Simulation summary

Q: What does MACE-MPA-0 (machine-learned potential) give for Hf3ZrN4 (Cmmm, #65) ((001) biaxial strain, ε = +0.75%)?
A: The E(ε) − E(0) is 1.833 meV per atom and the average in-plane stress (tensile positive) is 3.272 GPa.

Q: What does DFT (PBE) give for HfSnO4 (P-4m2, #115) (at the lattice parameters of HfTiO4)?
A: The mean NN distance is 2.019 angstrom and the average distance from the Sn site to its 4 nearest neighbors is 2.024 angstrom.

Q: What does r2SCAN meta-GGA give for La2AuZn (P4/mmm, #123) ((001) biaxial strain, ε = +0.8%)?
A: The density of states within about 0.2 eV of the Fermi energy is 0.806 states/eV per atom.

Task: estimate the DFT (PBEsol) result for Ba2YCu3O8 (P4/mmm, #123) (at 4 GPa).
Answer: volume per atom 11.8 Å³ per atom

Q: What does MACE-MPA-0 (machine-learned potential) give for red copper oxide (Pn-3m, #224) ((001) biaxial strain, ε = +1.2%)?
A: The minimum optical phonon frequency ω_min at the Γ point (imaginary modes negative) is 54.13 cm-1.

As measured, unstrained GaS (P63/mmc) has a volume of 21.57 Å³/atom (diffraction).
Q: What does MACE-MPA-0+D3(BJ) (machine-learned potential) give for beta-gallium monosulfide ((0001) biaxial strain, ε = -0.75%)?
A: The volume per atom is 21.8 Å³ per atom.

Q: What does DFT (PBE) give for TiCd (P4/nmm, #129)?
A: The density of states within about 0.2 eV of the Fermi energy is 0.650 states/eV per atom.

Task: estimate the PBE+D3(BJ) result for SbB5P6 (P-62m, #189) (at 2 GPa).
Answer: density of states within about 0.4 eV of the Fermi energy 0.278 states/eV per atom

Task: estimate the MACE-MPA-0 (machine-learned potential) result for CdMnSe2 (R-3m, #166).
Answer: elastic modulus C44 25.29 GPa

Task: estimate the PW91 result for Ru5Ni2Pt (Pm, #6) (at 6 GPa).
Answer: calculated bandgap 0.00 eV

Task: estimate the DFT (PBE) result for lithium aluminium oxide (P6_3/mmc, #194) (at the lattice parameters of LiGaO2).
Answer: calculated direct band gap 3.382 eV

Q: What does PBE+D3(BJ) give for In2Ga2Se3Te (P3m1, #156)?
A: The enthalpy of formation is -0.41 eV atom⁻¹.

In experiments on Ce2SnS5 (Pbam), the ordered moment is 1.15 μB (for Ce, in the basal plane, 1.8 K, SQUID magnetometry).
Task: estimate the DFT-LDA result for Ce2SnS5 (Pbam, #55).
Answer: highest spin moment of any atom 0.619 Bohr magnetons

Task: estimate the DFT (PBEsol) result for Cu2Ni3SbO8 (R-3m, #166).
Answer: magnetic moment per atom 0.21 μB/atom

Task: estimate the DFT (PBE) result for RuMoCN (P3m1, #156).
Answer: density of states within about 0.2 eV of the Fermi energy 0.553 states/eV per atom

Task: estimate the DFT-LDA result for In5GaP6 (Pm) (-1.5% uniaxial strain along [010]).
Answer: first-shell P bond distance (max.) 2.559 angstrom and avg. transverse strain εT 0.409 %

Q: What does r2SCAN meta-GGA give for B5P3As2 (Imm2, #44)?
A: The enthalpy of formation is -0.33 eV atom⁻¹.

In the lab, ScCo3B2 (P6/mmm) shows a volume of 10.27 Å³/atom (diffraction).
Q: What does DFT (PBE) give for ScCo3B2 (P6/mmm, #191)?
A: The volume per atom is 10.2 Å³ per atom.

Task: estimate the revPBE+D3 result for Cu2InAlO4 (P-31m, #162).
Answer: direction-averaged hole mass mh (harmonic mean) 3.436 m_e

Task: estimate the WC result for PdGe2 (I4/mcm, #140).
Answer: volume per atom 16.9 Å³ per atom

Experimentally, Mg0.5Zn0.5O (alloy) has a band gap of 4.5 eV (film, metastable solid solution).
Task: estimate the HSE06@PBE result for MgZnO2 (Cm, #8) ((010) biaxial strain, ε = -1%).
Answer: calculated bandgap 3.67 eV

Task: estimate the DFT (PBE) result for HfZr2NbO8 (P-4m2) (+1.5% biaxial strain in the (001) plane, other dimensions held).
Answer: E(ε) − E(0) 8.339 meV per atom and average in-plane stress (tensile positive) 8.104 GPa

Q: What does r2SCAN meta-GGA give for Sc2InN3 (P4/mmm) (+3% uniaxial strain along [001])?
A: The calculated bandgap is 0.66 eV.

Q: What does DFT (PBEsol) give for Ag2CuIn (P4/mmm, #123)?
A: The bulk elastic modulus is 111 GPa.